First-principles data

r2SCAN predicts that Sc2Ge3 (Immm) has a density of electronic states g(E) within roughly 0.2 eV on either side of the Fermi level of 0.417 states/eV per atom.
PBEsol gives fergusonite gadolinium orthoniobate (biaxial ε_∥ = +3%, (001) plane) a magnetic moment per atom of 1.17 μB/atom.
HSE06 gives Ni5FeAs (P4/mmm) (at p = 2.5 GPa) a calculated E_gap of 0.00 eV.
PBEsol+DMFT predicts that PdAgPt4Ge2 (Cm) has a max. long-lived d moment (PM state) of 0.027 μB, a max. d-shell μ_inst of 0.743 μB and a mass enhancement factor of 1.008.
r²SCAN+SOC gives CaIn2Sb (P4/mmm) a density of electronic states g(E) within roughly 0.2 eV on either side of the Fermi level of 0.393 states/eV per atom.
LDA gives Pt3Cr (P63/mmc) a magnetic moment per atom of 0.58 μB/atom. Experimentally, Pt3Cr (Cu3Au type, Pm-3m) has a saturation moment per atom of 0.545 μB (0 K, ordered state).
PBEsol predicts that Ge2BiSbSe6 (Cm) has a density of electronic states g(E) within roughly 0.2 eV on either side of the Fermi level of 0.316 states/eV per atom.
PBEsol+DMFT predicts that CoIn8 (P-62m) has a max. long-lived d moment (PM state) of 0.171 μB, a max. d-shell μ_inst of 1.374 μB and a mass enhancement factor of 1.181.
PBEsol predicts that WMoZrO8 (Cm) (remark: doubtful) has a directionally averaged hole effective mass (harmonic mean) of 2.015 mₑ.
PBEsol predicts that AlCoLa2O6 (R-3) has a Debye temperature derived from elastic moduli of 441.3 K.
LDA gives TaNi (Pm-3m) (on the lattice of TaCu) (remark: doubtful) an average Fermi velocity of 3.464 10⁵ m/s.
PBEsol+D3(BJ) predicts that AsOF (Cc) (+3% biaxial strain in the (100) plane, other dimensions held) has a directionally averaged hole effective mass (harmonic mean) of 1.683 mₑ.
PET-MAD-S 1.6+D3(BJ) (machine-learned potential) predicts that Y2MgSe4 (Ama2) has a cell volume per atom of 31.9 Å³ per atom.
rev-vdW-DF2 gives mercury dibromide (HgBr2) (Cmc21) (at p = 1.5 GPa) a calculated E_g (direct) of 1.801 eV. When HgBr2 (Cmc21) at ambient pressure is measured, the band gap is 3.3 eV.
PBEsol gives SbTlF6 (R-3) (remark: without LO-TO splitting) a highest Γ-point phonon frequency of 622 cm⁻¹.
mBJ gives AlGeTaO6 (P42nm) a directionally averaged hole effective mass (harmonic mean) of 1.797 mₑ.
r2SCAN gives Al2Co2Ir2CuHf (P-4m2) ((001) plane strained biaxially by +3%, remaining dimensions unchanged) a density of electronic states g(E) within roughly 0.2 eV on either side of the Fermi level of 0.353 states/eV per atom and a mean in-plane stress σ_∥ (positive = tensile) of 12.30 GPa.
mBEEF predicts that ordered ScSn0.75Ge0.25 (Pmm2) has a density of electronic states g(E) within roughly 0.2 eV on either side of the Fermi level of 0.555 states/eV per atom.
SCAN+rVV10 predicts that BaZrHf2O7 (C2) (on the lattice of BaZrTi2O7) has an electron band mass of 0.50 mₑ.
PET-OMat-S (machine-learned potential) gives Co2ZrMg (Fm-3m) a bulk modulus B of 128 GPa.
PBEsol gives ordered ZrNbAl0.5Ga0.5 (Imma) a cell volume per atom of 18.7 Å³ per atom.
PBEsol gives B7NP6 (I-4m2) (biaxial ε_∥ = -1.5%, (001) plane) an electron band mass of 0.31 mₑ.
DSH predicts that COSe (R3m) has a calculated E_gap of 7.51 eV.
CHGNet 0.3.0+D3(BJ) (machine-learned potential) gives C8H6Te2 (P21/c) a cell volume per atom of 13.0 Å³ per atom.
PBEsol gives In2MnS2Se2 (C2) (moments aligned in the same direction) a cell volume per atom of 25.5 Å³ per atom.
HSE06 gives Pb3CdS2SeTe (I4mm) (using the MgPb3S2SeTe cell parameters) a calculated E_g (direct) of 1.001 eV.
mBEEF gives GaNiV4C2 (P-6m2) a cell volume per atom of 11.2 Å³ per atom.
LDA predicts that Pt3Pd5Mo4 (C2) (remark: doubtful: it includes the strain energy of another functional's geometry) has a formation energy from the elements of -0.26 eV per atom.
PET-OMat-S (machine-learned potential) predicts that Cu3Ag2 (R-3m) (using the Rh2Cu3 cell parameters) has an elastic constant C44 of 42.25 GPa, a Hill-averaged Poisson ratio of 0.382, a longitudinal sound velocity v_l (polycrystalline) of 5.041 km/s, a transverse sound velocity v_t of the polycrystalline aggregate of 2.206 km/s and a Debye temperature derived from elastic moduli of 315.9 K.
PBEsol gives Hf4C3O (R-3m) a cell volume per atom of 12.2 Å³ per atom.
PBEsol predicts that Sc6SiTe4S (C2/m) has a density of electronic states g(E) within roughly 0.4 eV on either side of the Fermi level of 0.527 states/eV per atom, a Voigt–Reuss–Hill shear modulus of 41.65 GPa, a Hill-averaged Young's modulus of 104.8 GPa, a Hill-averaged Poisson ratio of 0.257, a longitudinal sound velocity v_l (polycrystalline) of 4.966 km/s and a transverse sound velocity v_t of the polycrystalline aggregate of 2.839 km/s.
r²SCAN+SOC gives Y2AsTe (R-3m) (remark: doubtful: it includes the strain energy of another functional's geometry) a formation energy from the elements of -1.77 eV per atom.